DFT results

At the DFT (PBEsol) level, MnS2 (space group Pa-3) shows a net spin moment of 0.3 μB/atom.
According to WC, the (110) surface of tetrataenite (NiFe) (10.5 Å thick) has a net spin moment of 1.7 μB/atom.
At the PBE+D3 level, a neutral H interstitial in TeSe5 (space group P1) (36-atom host supercell) (remark: doubtful: the moment doesn't fit the electron count, so bands are partly filled on this k-mesh) shows a M_tot per cell of 0.643 μ_B and a highest spin magnetic moment among all atomic sites of 0.098 μ_B.
At the PET-OMAD-S (machine-learned potential) level, face-centered cubic Pd (111) (11.2 Å thick) shows an E_surf of 1.5 J/m^2. When Pd (fcc, Fm-3m) is measured, the mean surface energy is 2.1 J/m².
At the SevenNet-0 (machine-learned potential) level, TiSiO4 (space group Cmmm) shows a G_H of 136.3 GPa, a VRH-averaged elastic modulus E of 343.7 GPa, a ν (Hill average) of 0.261, an isotropic aggregate V_P of 10.07 km s⁻¹, an aggregate shear-wave velocity V_S of 5.728 km s⁻¹ and a Debye temperature Θ_D from the average sound velocity of 900.7 K.
At the SevenNet-0 (machine-learned potential) level, a neutral Zr vacancy in BaZrO3 (space group I4/mcm) (30-atom cell, from the pure elements) shows a defect formation energy of 15.6 eV.
At the revPBE+D3(BJ) level, a neutral vacant Pb site in a sheet of PbGeS3 (20-atom host supercell) shows a theoretical widest band gap in the vicinity of the Fermi level of 1.373 eV and a theoretical E_LUMO − E_HOMO of 0.933 eV.
At the HSE06@PBE level, the (11-20) surface of ilmenite-type LiAsO3 (space group R-3) (9.6 Å film) shows an EA of 4.0 eV.
According to DFT (PBE), wurtzite Si0.5Ge0.5 (10-10) (hydrogen-terminated film, 13.6 Å thick) has an EA of 3.6 eV.
According to DFT (r2SCAN), BaPtP (space group P213) has a density of states within about 0.4 eV of the Fermi energy of 0.377 states/eV per atom.
According to vdW-DF-C09, rock-salt PbS (001) (11.8 Å thick) (remark: doubtful: it includes the strain energy of another functional's geometry) has an E_surf of 0.5 J/m^2.
According to PBE+D3(BJ), delta′-LiAl3 (111) (11.6 Å thick) has a density of states within about 0.2 eV of the Fermi energy of 0.418 states/eV per atom.
At the HSE06@PBE level, the (11-20) surface of LaY2LuO6 (space group P3m1) (3.7 Å film) shows an ionization energy of 5.8 eV.
According to vdW-DF, a sheet of BiNbC2 (space group R3m) (2-layer) (remark: doubtful: the k-points may have missed a band edge, or a crossing of bands) has a work function Φ of 5.7 eV.
At the DFT (LDA) level, a sheet of ZrPtSe4 shows an a of 3.687 angstrom, a b lattice parameter of 5.953 angstrom, a mean NN distance of 2.546 angstrom, a thickness between the outermost atoms of 3.229 angstrom and a mean Pt–neighbor distance (6 nearest neighbors) of 2.522 angstrom.
According to DFT (PBE), ZrNb3B8 (space group P6/mmm) has an atomic volume of 10 Å3/atom.
According to DFT (LDA), Zn2CdHg3Te6 (010) (space group Cm) (13.4 Å thick) has an E_surf of 0.3 J/m^2.
At the DFT (r2SCAN) level, In4GaAlN6 (space group Cm) shows a CBM effective mass of 0.11 m_0.
According to DFT (PBE), neutral antisite Si on the Ge sublattice (site 4 of 4) in ordered Ge0.8Si0.2 (space group P-1) (in the germanium-rich limit, using a cell of 30 atoms) has a defect formation energy of 0.0 eV.
According to PBE+D3(BJ), SnPt2SSe5 (space group Cm) has a ΔH_f of -0.4 eV atom⁻¹.
According to HSE06@PBE, CdZnSSe (11-20) (space group R3m) (8.0 Å thick) has an EA of 3.8 eV.
According to DFT (PBEsol), a neutral Na vacancy in Na6MnCl8 (space group Fm-3m) (30-atom cell) has a theoretical widest band gap in the vicinity of the Fermi level of 1.466 eV and a theoretical E_LUMO − E_HOMO of 0.000 eV.
According to DFT (r2SCAN), the (11-20) surface of TaSi3C4 (space group P3m1) (6.3 Å film) has an EA of 4.0 eV.
At the DFT (PBEsol) level, the (010) surface of Ti5VC6 (space group C2/m) (4.5 Å film) shows an E_surf of 3.9 J/m^2.
At the RPBE+D3 level, the (100) surface of stishovite (SiO2) (space group P42/mnm) (8.4 Å film) shows a theoretical E_gap of 4.7 eV. When bulk SiO2 (P42/mnm) is measured, the optical gap is 8.75 eV (single crystal, 290 K, optical absorption threshold).
According to MACE-MPA-0+D3(BJ) (machine-learned potential), InAlO3 (11-20) (space group R3c) (7.7 Å thick) has an E_surf of 1.6 J/m^2.
According to DFT (LDA), Sn9Se16Cl2 (space group C2/m) (intermediate pair) (remark: doubtful: it includes the strain energy of another functional's geometry) has a pair interaction energy (negative = attractive) of -0.029 eV.
According to DFT (LDA), β-SiC has a theoretical E_gap of 1.3 eV. When it is measured, the band gap is 2.2 eV (3C, bulk).
At the DFT (PBEsol) level, a neutral vacant Zr site (4-fold site) in ordered Hf0.25Zr0.75O2 (space group P-42m) (24 atoms per supercell, pure elements as reference) shows a defect formation energy of 16.5 eV.
According to hybrid DFT (HSE06), a neutral As interstitial in Al2AsSb (space group P3m1) (48-atom cell) (remark: doubtful) has a M_tot per cell of 0.500 μ_B and a highest spin magnetic moment among all atomic sites of 0.063 μ_B.
At the vdW-DF-cx level, a neutral Ga self-interstitial in ordered GaTe0.25Se0.75 (space group P3m1) (32 atoms per supercell, pure elements as reference) (remark: doubtful: it includes the strain energy of another functional's geometry) shows a defect formation energy of 1.7 eV.
According to DFT (r2SCAN), a neutral vacant Ir site (site 2 of 2) in Ir2PtNiSi4 (space group Pm) (32-atom host supercell) has a density of states within about 0.4 eV of the Fermi energy of 0.237 states/eV per atom.